According to PBE, HfTaMoC3 [C2/c] (-1% uniaxial strain along [010]) has a longest C bond length in the first coordination shell of 2.276 Å and an average transverse strain of 0.243 %. At the LDA level, Co3Ag [I4/mmm] (no spin) shows a calculated E_gap of 0.00 eV. At the PBEsol level, an isolated sheet of Au2AlGaSe2Te2 (on the lattice of In2AlGaSe2Te2) shows an average nearest-neighbour interatomic distance of 2.497 Å, a vertical distance between the top and bottom atoms of 5.300 Å and a mean bond length between the Au site and its 4 nearest neighbours of 2.589 Å. At the PW91 level, RhNiAl2 [P4/mmm] (remark: doubtful: it includes the strain energy of another functional's geometry) shows a heat of formation of -0.83 eV/atom. In experiments on unstrained SiO2 (P6222), the volume is 13.23 Å³/atom (diffraction). According to non-SCC DFTB (tight binding), high quartz (SiO2) (+3% biaxial strain in the (0001) plane) has an average volume per atom of 13.3 Å^3/atom. At the PBE level, tetragonal SrC2 [I4/mmm] (+3% uniaxial strain along [110], other dimensions held) shows an average nearest-neighbour interatomic distance of 1.766 Å, a smallest first-neighbour distance of carbon of 1.263 Å and a longest C bond length in the first coordination shell of 1.263 Å. In the lab, GaP (F-43m) shows a density of 4.14 g/cm³. In the lab, GaP (P63mc) shows a = 3.839, c = 6.34 Å (nanostructure, powder X-ray diffraction). At the PBEsol level, wurtzite GaP [P63mc] shows a volumetric mass density of 4.157 g/cc, an average nearest-neighbour interatomic distance of 2.353 Å, a lattice constant a of 3.834 Å, a lattice parameter c of 6.320 Å and a mean bond length between the P site and its 4 nearest neighbours of 2.355 Å. At the PBE level, Al5As2Sb3 [R3m] (on the lattice of Ga5As2Sb3) shows an average nearest-neighbour interatomic distance of 2.578 Å and a mean bond length between the Al site and its 4 nearest neighbours of 2.617 Å. When unstrained CoF2 (P42/mnm) is measured, the ordered moment is 2.57 μB (for Co, at a low temperature). At the HSE06 level, rutile CoF2 (-3.6% biaxial strain in the (001) plane) shows a calculated Eg (direct) of 4.965 eV and a max. atomic spin moment ms of 2.768 μB. At the MACE-MPA-0+D3(BJ) (machine-learned potential) level, Mg2Cd4Se3Te3 [P3m1] (-1.6% uniaxial strain along [11-20]) shows an average volume per atom of 31.0 Å^3/atom. At the PBE level, AlGa2P2As [Imm2] shows a volumetric mass density of 3.861 g/cc, an average nearest-neighbour interatomic distance of 2.397 Å, a lattice constant a of 3.947 Å, a b lattice parameter of 11.84 Å, a lattice parameter c of 5.582 Å and a mean bond length between the Al site and its 4 nearest neighbours of 2.420 Å. According to r²SCAN+D3(BJ)-ATM, TiSiO4 [P-421m] has a harmonic mean of the directional hole effective masses of 1.827 m_0, a G_Hill of 158.6 GPa, a VRH Young's modulus of 398.0 GPa, a stiffness matrix element C11 of 363.1 GPa and a stiffness matrix element C12 of 204.4 GPa. According to PBE+U, LiFeF4 [P21/c] has a lattice constant a of 5.701 Å, a b lattice parameter of 4.765 Å, a lattice parameter c of 10.19 Å and a lattice parameter β (conventional cell) of 95.80 °. According to rev-vdW-DF2, GeBi3SbTe7 [P3m1] (-1.5% biaxial strain in the (0001) plane) has a lattice constant a of 4.302 Å, a lattice parameter c of 24.25 Å, a volumetric mass density of 7.324 g/cc, an average nearest-neighbour interatomic distance of 3.054 Å, a smallest first-neighbour distance of germanium of 2.992 Å and a longest Ge bond length in the first coordination shell of 3.000 Å. According to LDA, a sheet of In3GaSe4 (remark: doubtful) has a CBM depth below vacuum of 4.50 eV. According to HSE06, GaAl2P3 [P3m1] has a calculated Eg (direct) of 3.027 eV. Measurements on Ba2LaNbO6 (C2/m) find a volume of 16.10 Å³/atom (diffraction). According to PET-OMAD-S+D3(BJ) (machine-learned potential), Ba2LaNbO6 [C2/m] has an average volume per atom of 15.7 Å^3/atom. At the PBE level, ordered MnP0.5As0.5 [Pmn21] (+3% biaxial strain in the (001) plane) shows a net magnetization of 0.81 Bohr magnetons per atom. According to PBE, TaZrN2 [P3m1] (at 3 GPa) has a ΔV/V0 of -1.544 %. Experimentally, BN (hexagonal (h-BN), P63/mmc) has a smallest direct gap of 6.4 eV (film, 300 K, photocurrent spectroscopy). At the PBE0+D4 level, w-BN [P63mc] (+3% uniaxial strain along [0001], other dimensions held) shows a calculated Eg (direct) of 9.918 eV. At the PBEsol level, Sr3Ru2O7 [I4/mmm] shows a heat of formation of -2.08 eV/atom. Experiment gives CuAlSe2 (I-42d) a volume of 21.54 Å³/atom (diffraction). At the SevenNet-l3i5+D3(BJ) (machine-learned potential) level, chalcopyrite CuAlSe2 shows an average volume per atom of 21.3 Å^3/atom. According to WC, cubic LaAlO3 [Pm-3m] has an average electron effective mass of 0.56 m_0. According to PBEsol, AlCu [P4/mmm] (+2% biaxial strain in the (110) plane) (remark: without LO-TO splitting) has a top zone-centre optical mode of 248 cm⁻¹.